{"compound": "RuLiB", "space_group": "Pbcm", "method": "DFT (r2SCAN)", "E_f [eV atom⁻¹]": -0.3}
{"compound": "AlNiLi", "space_group": "Fdd2", "method": "DFT (r2SCAN)", "magnetic moment [μB/atom]": 0.0}
{"compound": "Mn2Sc", "space_group": "Ama2", "method": "DFT (r2SCAN)", "shear modulus μ [GPa]": 59, "elastic modulus [GPa]": 136}
{"compound": "CoCrO5P", "space_group": "P4_122", "method": "r2SCAN+U", "maximal altermagnetic spin-splitting energy [eV]": 0.33, "avg. altermagnetic splitting ΔE_avg [eV]": 0.070, "stabilization energy of the best altermagnetic state over the best non-altermagnetic state [meV per magnetic atom]": 5.5}
{"compound": "hP16-WB3", "method": "DFT (PBE)", "bulk modulus B [GPa]": 287}
{"compound": "α-MnSe", "space_group": "Fm-3m", "experimental value": "volume 20.66 Å³/atom (diffraction)", "method": "DFT (PBE)", "average volume per atom [A^3/atom]": 20}
{"compound": "CoF2", "space_group": "I-42d", "experimental value": "CoF2 (P42/mnm): ordered moment 2.57 μB (for Co, at a low temperature)", "method": "r2SCAN+U", "maximum atomic magnetic moment μ_max [μB]": 2.54, "spontaneous magnetization [T]": 0.00, "energy change from FM to the most stable non-FM ordering [meV per magnetic atom]": -18}
{"compound": "AuGd", "space_group": "Immm", "method": "DFT (r2SCAN)", "bulk modulus B [GPa]": 86}
{"compound": "Mn2CrVO8", "space_group": "Immm", "method": "r2SCAN+U", "calculated density [g/cm3]": 4.95, "energy above the convex hull of competing phases [meV/atom]": 30}
{"compound": "NbNiBe", "space_group": "Pnma", "system": "no spin", "method": "DFT (r2SCAN)", "E_f [eV atom⁻¹]": -0.3}
{"compound": "Cu2MgLiP2", "space_group": "P-3m1", "method": "DFT (PBE)", "average volume per atom [A^3/atom]": 14}
{"compound": "Ho2NiPt7", "space_group": "I4/mmm", "method": "DFT (r2SCAN)", "remark": "4f moments left out; the magnetic order is undecided", "maximum atomic magnetic moment μ_max [μB]": 1.07, "spontaneous magnetization [T]": 0.12, "magnitude of the spin polarization at the Fermi level [%]": 31, "energy change from FM to the most stable non-FM ordering [meV per magnetic atom]": -1}
{"compound": "LiMnC2O6", "space_group": "P-1", "method": "r2SCAN+U", "remark": "the magnetic order is undecided", "maximum atomic magnetic moment μ_max [μB]": 3.44, "spontaneous magnetization [T]": 0.00, "energy change from FM to the most stable non-FM ordering [meV per magnetic atom]": -7}
{"compound": "Al2Co4TaTi", "space_group": "R-3m", "method": "DFT (r2SCAN)", "magnetic moment [μB/atom]": 0.4}
{"compound": "IrSCl", "space_group": "R3m", "method": "r2SCAN+rVV10", "calculated VBM–CBM gap [eV]": 1.8}
{"compound": "Ni2RhPtZn4", "space_group": "I4/mmm", "method": "DFT (r2SCAN)", "calculated density [g/cm3]": 11.14, "cohesive energy (E_coh) [eV atom⁻¹]": 3.70, "DOS at the Fermi level [per eV per atom]": 0.244}